DFT results

Within WC, trigonal CoNi₂ (P3̄m1, No. 164) is found to have a magnetic moment of 1.00 μB per atom.
Within PBEsol, cubic PbZrO3 (Pm-3m) is found to have a ΔH_f of -2.52 eV per atom.
Within PBEsol, tetragonal ZrMn₃Pd₁₂ (P4/mmm, No. 123) is found to have a volume per atom of 14.7 Å³/atom.
Within HSE06, monoclinic WSnTe₄ (Cm, No. 8) is found to have a theoretical band gap of 0.00 eV.
trigonal AlBNAs (P3m1, No. 156) (with the lattice vectors of AlBNP) was studied in HSE06, where its theoretical band gap equals 0.00 eV.
monoclinic Mn₃FeB₃C (Pm, No. 6) (under biaxial strain of +0.8% in the (001) plane) was studied in PBEsol, where its longest B bond length in the first coordination shell equals 1.775 Å and its strain perpendicular to the (001) plane equals -0.855 %.
Within EV93, rhombohedral Cu₂NiMoO₆ (R3, No. 146) is found to have a magnetic moment of 0.39 μB per atom.
Within r2SCAN, 27H-SiC (P3m1) (+1% uniaxial strain along [11-20], other dimensions held) is found to have a ΔE vs. the undeformed cell of 1.656 meV/atom and a longitudinal stress in uniaxial tension (+) or compression (−) of 5.092 GPa.
Within MACE-MPA-0 (machine-learned potential), AgAl2Se4 (P-42m) is found to have a polycrystalline shear modulus in the Voigt-Reuss-Hill approximation of 12.29 GPa, an aggregate Young's modulus Y (VRH) of 31.16 GPa, an elastic stiffness constant C11 of 27.69 GPa, an elastic stiffness constant C12 of 18.33 GPa, an elastic stiffness constant C13 of 16.76 GPa and an elastic stiffness constant C33 of 45.92 GPa.
Within TPSS, monoclinic Ga₂Si₂O₇ (C2/m, No. 12) is found to have a ΔH_f of -2.38 eV per atom.
Within SevenNet-l3i5 (machine-learned potential), cubic TiCo₄Pt (F4̄3m, No. 216) (under biaxial strain of -1.5% in the (111) plane) is found to have a ΔE vs. the undeformed cell of -0.319 meV/atom and an average in-plane stress (tensile positive) of -3.593 GPa.
Within WC, orthorhombic CsMg₃CdBi₃ (Pmm2, No. 25) is found to have a reciprocal of the direction-averaged inverse hole effective mass of 0.174 mₑ.
Within MACE-MPA-0 (machine-learned potential), triclinic Y₄LaIn₃O₁₂ (P1̄, No. 2) (remark: without LO-TO splitting) is found to have a highest-frequency Γ mode without LO–TO splitting of 594 1/cm.
Within TASK, monoclinic InAlTeS₂ (Cm, No. 8) is found to have a theoretical minimum direct band gap of 1.407 eV.
Within rev-vdW-DF2, trigonal Sc₂SnGeO₅ (P3m1, No. 156) is found to have a volume per atom of 13.6 Å³/atom.
Within r2SCAN, hexagonal Mn3Ge (P63/mmc) (+1.5% uniaxial strain along [0001]) is found to have a volume per atom of 14.3 Å³/atom.
trigonal La₂GeBr₂ (P3̄m1, No. 164) (under +1.12% shear between [11̄00] and [112̄0]) was studied in LAK (remark: doubtful), where its electron band mass equals 0.38 mₑ.
tetragonal In₂GaPAs₂ (I4̄m2, No. 119) was studied in PBEsol, where its ΔH_f equals -0.22 eV per atom.
Cd4HgSe5 (I-4) was studied in MACE-MPA-0 (machine-learned potential), where its polycrystalline shear modulus in the Voigt-Reuss-Hill approximation equals 12.71 GPa, its aggregate Young's modulus Y (VRH) equals 34.35 GPa, its elastic stiffness constant C11 equals 52.11 GPa, its elastic stiffness constant C12 equals 29.52 GPa, its elastic stiffness constant C13 equals 33.97 GPa and its elastic stiffness constant C33 equals 47.79 GPa.
ZrTi7N4 (Amm2) (+0.8% uniaxial strain along [100]) was studied in PBEsol, where its volume per atom equals 12.6 Å³/atom.
Within r2SCAN, tetragonal La₂Fe₂O₃S₂ (I4/mmm, No. 139) (+2.4% uniaxial strain parallel to [110]) is found to have a lattice constant a of 4.061 Å, a mass density of 5.669 g/cm³, a mean nearest-neighbor separation of 2.312 Å, a minimum first-shell distance around O of 2.031 Å and a longest O bond length in the first coordination shell of 2.373 Å. Experiment gives unstrained La2Fe2O3S2 (I4/mmm) a = 4.042, c = 17.929 Å (powder XRD).
orthorhombic Fe₃Al₂ (Fdd2, No. 43) (under biaxial strain of -1.6% in the (010) plane) was studied in PBEsol, where its lattice constant a equals 8.420 Å, its cell length b equals 12.39 Å, its cell length c equals 4.531 Å, its mass density equals 6.223 g/cm³, its mean nearest-neighbor separation equals 2.430 Å and its minimum first-shell distance around Al equals 2.444 Å.
Within PET-OMat-S (machine-learned potential), orthorhombic BeHgZn₃Se₅ (C222, No. 21) (C2 ordering, 40% unlike pairs) is found to have a volume per atom of 23.5 Å³/atom.
trigonal CaZrSeO₆ (P312, No. 149) (under biaxial strain of +1.6% in the (112̄0) plane) was studied in SCAN+rVV10, where its theoretical minimum direct band gap equals 2.685 eV.
rhombohedral La₂FeCoO₆ (R3̄, No. 148) (-2.25% uniaxial strain parallel to [0001]) was studied in PET-OMat-S+D3(BJ) (machine-learned potential), where its ΔE vs. the undeformed cell equals 4.413 meV/atom and its longitudinal stress in uniaxial tension (+) or compression (−) equals -5.523 GPa.
Within PET-OMat-S (machine-learned potential), rhombohedral LaTlSe₂ (R3̄m, No. 166) is found to have a softest optical mode frequency at q = 0 (negative if unstable) of 38.34 1/cm.
orthorhombic Cu₂TiSe₂Te (Imm2, No. 44) (under biaxial strain of +1.5% in the (001) plane) was studied in r2SCAN, where its volume per atom equals 23.6 Å³/atom.
L12 Pd₃Sn (under biaxial strain of -1% in the (001) plane) was studied in PET-OMat-S (machine-learned potential), where its ΔE vs. the undeformed cell equals 1.935 meV/atom and its average in-plane stress (tensile positive) equals -1.928 GPa.
InI (Fm-3m) was studied in r²SCAN+SOC, where its theoretical band gap equals 1.39 eV.
orthorhombic CsUTiTe₅ (Pmma, No. 51) was studied in BEEF-vdW, where its magnetic moment equals 0.24 μB per atom.
orthorhombic MgGa₂Te₄ (Fmm2, No. 42) was studied in PBEsol, where its volume per atom equals 31.2 Å³/atom.
Within PBEsol+DMFT, rhombohedral Y₂Fe₃Al (R3̄m, No. 166) is found to have a maximum dynamically screened moment of a d shell in the paramagnetic state of 1.527 μB, a maximum instantaneous local moment of a d shell of 2.258 μB and a mass enhancement m*/m of 3.650.